- TiCoSi [No. 62], (001) face, 3.4 Å film: PBE surface energy σ 2.41 J m⁻²
- GaAlO3 [No. 148], (0001) face, 4.5 Å film: WC electron affinity χ 3.27 eV
- ordered TiNiGe0.5Si0.5 [No. 11]: MACE-MPA-0 (machine-learned potential) incompressibility 161 GPa
- NbWC [No. 156], Ta atom occupying a W lattice site, 1 in 9: PBEsol energy of substitution -0.82 eV
- InAl2BP4 [No. 156], (11-20) face, 7.5 Å film: LDA (remark: doubtful: it includes the strain energy of another functional's geometry) surface energy σ 0.56 J m⁻²
- WMoTe4, In substituting for Mo in a sheet, 1 in 6: r2SCAN+rVV10 (remark: doubtful: it includes the strain energy of another functional's geometry) energy of substitution 1.94 eV
- WGe2 (tungsten digermanide) [No. 139], (001) face, 4.1 Å film: rVV10 vacuum work function 4.66 eV
- CdAg [P4/mmm]: PET-OMat-S (machine-learned potential) volume 19.5 Å^3/atom; vs experiment: CdAg (Pm-3m): volume 18.46 Å³/atom (diffraction)